PbGe4SSe4 in R3m; WC (remark: doubtful: it includes the strain energy of another functional's geometry); formation enthalpy -0.34 eV per atom
MgSbAs in Pna21, no. 33; optPBE-vdW; formation enthalpy -0.24 eV per atom
HfMo2SiC4 in P3m1; LAK; formation enthalpy 0.05 eV per atom
IrNi7 in Fm-3m; PET-OMat-S (machine-learned potential); formation enthalpy 0.02 eV per atom
platinum monogermanide in P213, no. 198; LDA; formation enthalpy -0.32 eV per atom; vs measured: PtGe (Pnma): formation enthalpy = -90.79 kJ/mol, or -0.4705 eV/atom (direct synthesis calorimetry)
Hf2TiC3 in I4/mmm; r2SCAN+SOC; formation enthalpy -1.06 eV per atom
SnAgAu in F-43m, no. 216; GGA-PBEsol; formation enthalpy -0.08 eV per atom
Fe5Al2 in R-3m; RPA@PBEsol (remark: doubtful: it includes the strain energy of another functional's geometry); formation enthalpy -0.16 eV per atom